Computed values

CaGeN2 (I-42d) was studied in DD-r²SCANH with spin-orbit coupling, where its minimum direct energy gap less the fundamental gap with the dielectric-dependent hybrid DD-r²SCANH equals 0.00 eV.

Within GGA-PBE, Sr2CrRuO6 (#225) is found to have a calculated density of 5.93 g cm⁻³, a cohesive energy of 5.39 eV atom⁻¹ and a D(EF) of 0.13 per eV per atom.

Within GGA-PBE, LiYbAs (P63/mmc) is found to have a calculated density of 7.06 g cm⁻³, a ΔE vs. competing phases of 24 meV per atom, a cohesive energy of 3.09 eV atom⁻¹ and a D(EF) of 0.33 per eV per atom.

Within GGA-PBE, KCoF3 (#123) is found to have an average volume per atom of 13.9 Å3/atom. In experiments on KCoF3 (Pm-3m), the volume is 13.49 Å³/atom (diffraction).

NiCo(TeO3)2 (#143) was studied in r²SCAN+U, where its largest atom-resolved magnetic moment equals 2.60 μB, its saturation magnetisation μ_0M_s equals 0.00 T and its energetic preference for ferromagnetism over the lowest-lying alternative ordering equals -1 meV per magnetic atom.

Within GGA-PBE, AlSb (#63) is found to have a calculated density of 5.13 g cm⁻³, a ΔE vs. competing phases of 194 meV per atom, a cohesive energy of 3.04 eV atom⁻¹ and a D(EF) of 0.40 per eV per atom. Measurements on AlSb (F-43m) find a cohesive energy of 160 kcal/mol, or 3.47 eV per atom. Measurements on AlSb (cubic, F-43m) find a density of 4.26 g/cm³ (298 K).

Within r²SCAN, Au3In (#221) is found to have a shear elastic modulus of 14 GPa and a Young's modulus E of 40 GPa.

Within GGA-PBE, NaUN2 (#166) is found to have an average volume per atom of 15.3 Å3/atom.

Within r²SCAN, Ca3Tc4Ru2Si6 (#139) is found to have a net spin moment of 0.00 Bohr magnetons per atom.

GeSiH2Cl6 (Pmn21) was studied in r²SCAN+rVV10, where its net spin moment equals 0.00 Bohr magnetons per atom.

Within r²SCAN, KOCN (#46) is found to have a calculated density of 2.11 g cm⁻³ and a cohesive energy of 5.11 eV atom⁻¹.

Within GGA-PBE, DyReB2 (Pnma) is found to have a shear elastic modulus of 136 GPa and a Young's modulus E of 335 GPa.

Sn2C8(P2O7) (P-3) was studied in r²SCAN+rVV10, where its average volume per atom equals 15.3 Å3/atom.

Within HSE, KNaTe (#62) is found to have an average volume per atom of 34.0 Å3/atom. Measurements on it find a volume of 33.78 Å³/atom (diffraction).

Within GGA-PBE, TlInS2-III is found to have an average volume per atom of 24.8 Å3/atom. Experiment gives it a volume of 23.63 Å³/atom (diffraction).

AgZn2InS4 (#7) was studied in r²SCAN+rVV10, where its −ΔE_rxn for O2 uptake equals 4.00 eV per molecule and its first-step O2 uptake by mass equals 19.9 %.